Simulation summary

r²SCAN run on Mn2Co4GaGe (space group R-3m) finished: formation enthalpy = -0.26 eV per atom
derived from AMSET without the carriers' screening of phonons (r2SCAN's bands fitted to HSE06's, with spin-orbit coupling), and from the phonons' Boltzmann equation (r2SCAN) run on columbite-type cadmium metavanadate finished: peak n-type ZT at 900 K with the lattice thermal conductivity scaled from 300 K = 0.0839
Meep, on r2SCAN run on zirconium indium nitride Zr4InN2 (space group Cmcm, orthorhombic) finished: wire-grid polarization extinction ratio (PER) at 365 nm = 25.6 dB, optical transmittance of the wire grid at a wavelength of 365 nm = 65 %
r2SCAN+U+rVV10 run on rubidium copper oxide RbCuO (space group I4/mmm, tetragonal) finished: net magnetization = 0.00 μB/atom
PBEsol run on intermetallic FeAu4 (space group I4/m, tetragonal) finished: maximum current spin polarization in any direction (electron–phonon scattering only) = 0.00 %, absolute value of the average spin polarisation of the phonon-limited current = 0.00 %, phonon-limited resistivity along the most conductive direction at 300 K = 17.99 uOhm cm
r2SCAN+rVV10 run on strontium zinc antimonide SrZnSb2 (space group P4/nmm, tetragonal) finished: net magnetization = 0.00 μB/atom
r²SCAN run on La2YO3 (space group P-3m1) finished: G = 72 GPa, E-modulus = 182 GPa
r²SCAN run on ordered ZrSn0.5Si1.5 (space group C2221, orthorhombic) finished: atomic volume = 18.2 Å³ per atom
AMSET without the carriers' screening of phonons (r2SCAN's bands fitted to HSE06's, with spin-orbit coupling) run on barium cerium telluride Ba3CeTe7 (space group Imm2, orthorhombic) finished: electron mobility at 300 K (AMSET) = 91 cm² V⁻¹ s⁻¹, n-type PF_max at 300 K calculated with AMSET = 11.5 μW/(cm K²), Seebeck coefficient calculated with AMSET at 300 K and an electron concentration of 10¹⁹ cm⁻³ = -277 μV/K, ZT at optimal n-type doping (T = 300 K, assumed κL) = 0.30, AMSET-calculated n-type mobility at 300 K along the axis with the second-highest mobility = 34 cm² V⁻¹ s⁻¹, electron POP scattering rate at 300 K (undoped crystal) = 63.6 per ps
r²SCAN run on hafnium tantalum carbide HfTa3C2 (space group P3m1, trigonal) (remark: the magnetic order is undecided) finished: net magnetization = 0.05 μB/atom
r²SCAN run on hexagonal dilithium peroxide (space group P63/mmc, hexagonal) finished: net magnetization = 0.00 μB/atom
r²SCAN run on intermetallic CaCu4In (space group F-43m, cubic), (210) slab finished: surface energy = 1.30 J m⁻²
r2SCAN, from the optical spectrum run on ordered ScSe0.8S0.2 (space group R-3m, rhombohedral) finished: conduction-electron plasma energy = 3.18 eV
r2SCAN+rVV10 run on V3Mn4Al (space group Im-3m) finished: G = 85 GPa, E-modulus = 201 GPa
Meep, on r2SCAN run on Li3ScIn4 (space group R-3m) finished: image contrast of the mask's dense lines = 93.7 %, two-pitch best-focus delta of the mask = 18.2 nm
r2SCAN+rVV10 with independent particles and HSE06's gap, at 589 nm run on orthorhombic indium(II) sulfide (space group Pnnm, orthorhombic) finished: double refraction at 589 nm (if that is longer than the direct-gap wavelength) = 0.609, refractive index n at 589 nm (below the direct band gap) = 3.22
r²SCAN run on indium telluride In7Te10 (space group R32, rhombohedral) finished: net magnetization = 0.00 μB/atom
r²SCAN run on Fe2SiS4 (space group Pnma) (remark: without scattering by spins) finished: lattice thermal conductivity along the a axis at 300 K from the Boltzmann transport equation with r2SCAN = 2.00 W/m·K, lattice contribution to the thermal conductivity along b at 300 K (Boltzmann transport, r2SCAN meta-GGA) = 2.90 W/m·K, c-axis lattice thermal conductivity at 300 K from the Boltzmann transport equation with r2SCAN = 3.71 W/m·K, average LTC at 300 K excluding isotope scattering, from r2SCAN Boltzmann transport calculations = 2.89 W/m·K, κL along the highest-κ direction at 300 K (r2SCAN, BTE) = 3.71 W/m·K
r²SCAN run on sodium gallium phosphide NaGaP (space group P-3m1, trigonal) finished: net magnetization = 0.00 μB/atom
r²SCAN run on strontium palladium oxide Sr2PdO3 (space group C2/c, monoclinic) finished: G = 49 GPa, E-modulus = 128 GPa
r²SCAN run on Ti3N2 (space group R-3c) finished: phonon-limited resistivity along the most conductive direction at 300 K = 35.16 uOhm cm
HSE06+D3 run on γ-GaSe (space group R3m) finished: theoretical lowest direct bandgap = 1.81 eV, theoretical energy gap including spin-orbit interaction = 1.71 eV, volumetric mass density = 5.21 g/cm^3, decomposition energy ΔEd (compound minus competing phases) = -85 meV atom⁻¹ [experiment: band gap = 2.1 eV (Photoluminescence), band gap = 2.0 eV; GaSe (hexagonal (lamellar)): density = 5.01 g/cm³]
r²SCAN run on K3Ta3O6(BO3)2 (space group P-62m, hexagonal) finished: theoretical lowest direct bandgap = 3.33 eV [experiment: band gap = 4.2 eV (powder)]
r²SCAN run on LiGa (space group Fd-3m) finished: minimum over directions of the phonon-limited resistivity ρ at 300 K (r2SCAN, with SOC correction if any) = 37.64 uOhm cm